r²SCAN+rVV10 gives trigonal Ni2Cu7Te12 (P-31m, No. 162) an E_f of -0.04 eV per atom. DFT (r2SCAN) predicts that trigonal Mg3Ge2Te6 (P-31c, No. 163) (temperature: 300) has a phonon thermal conductivity along the c axis at 300 K from r2SCAN Boltzmann transport calculations of 0.86 W/m·K. DFT (r2SCAN) predicts that rhombohedral AlBiSe2 (R-3m, No. 166) has a G of 23 GPa and an elastic modulus of 63 GPa. As measured, YTaO4 (M' monoclinic, P2/c) has a formation enthalpy of -2067 kJ/mol (powder, 298 K, oxide melt solution calorimetry with literature oxide enthalpies). DFT (r2SCAN) gives tetragonal yttrium tantalate (YTaO4) (I4_1/amd, No. 141) an E_f of -3.42 eV per atom.